Computed values

compound, symmetry, functional, effective mass of electrons [m₀], experiment
potassium hexabromopalladate, R-3, r2SCAN+rVV10, 0.58, -
thallium pyrovanadate, R-3m, DFT (r2SCAN), 1.93, -
chalcopyrite copper indium disulfide, -, DFT (r2SCAN), 0.11, electron mass 0.16 m_e
ullmannite-type IrBiTe, -, DFT (r2SCAN), 0.30, -